tetragonal AgGaS2 was studied in HSE06@PBE, where its computed direct gap E_g,dir equals 2.203 eV. Measurements on AgGaS2 (I-42d) find a band gap of 2.7 eV (chalcopyrite, 298 K). ZrSiO4 [P21/m] was studied in DFT (PBEsol), where its computed band-gap energy equals 4.15 eV. Measurements on ZrSiO4 (I41/amd) find a band gap of 7.1 eV (estimate from synchrotron-excited luminescence spectra). NiCu [Pmmn] was studied in DFT (LDA), where its computed band-gap energy equals 0.00 eV. Within DFT (r2SCAN), Sr2InTaO6 [P4/mmm] (with the lattice vectors of Sr2InVO6) is found to have an average nearest-neighbor distance of 2.108 angstrom and an average of the 6 shortest interatomic distances from the Ta site of 1.969 angstrom. Sb8Te9 [R-3m] was studied in PET-MAD-S 1.6+D3(BJ) (machine-learned potential), where its atomic volume equals 32.4 Å³ per atom. As measured, it has a volume of 31.85 Å³/atom (293 K, diffraction). Within DFT (r2SCAN), BeY2As2Te [P-6m2] is found to have an atomic volume of 29.6 Å³ per atom. Within PET-MAD-S 1.6 (machine-learned potential), CSi11 [Cm] is found to have an atomic volume of 18.2 Å³ per atom. Within DFT (PBE), ordered Cs0.5Na0.5Cl [R-3m] (remark: without LO-TO splitting) is found to have a highest optical phonon frequency at Γ of 154 cm⁻¹. Within PBE+U, Bi2Mn2Al2O9 [Pbam] is found to have a lattice constant a of 7.946 angstrom, a b-axis lattice constant of 8.754 angstrom and a lattice parameter c of 5.851 angstrom. Within DFT (LDA), YSc2In2N5 [Cm] (remark: doubtful: it includes the strain energy of another functional's geometry) is found to have an energy relative to the C2/m ordering of 7.866 meV/atom. Within DFT (PBEsol), a sheet of TiS2 is found to have a vacuum work function of 5.73 eV. AgNbS3 [R3c] was studied in DFT (r2SCAN), where its hole effective mass (harmonic mean over directions) equals 0.780 m0.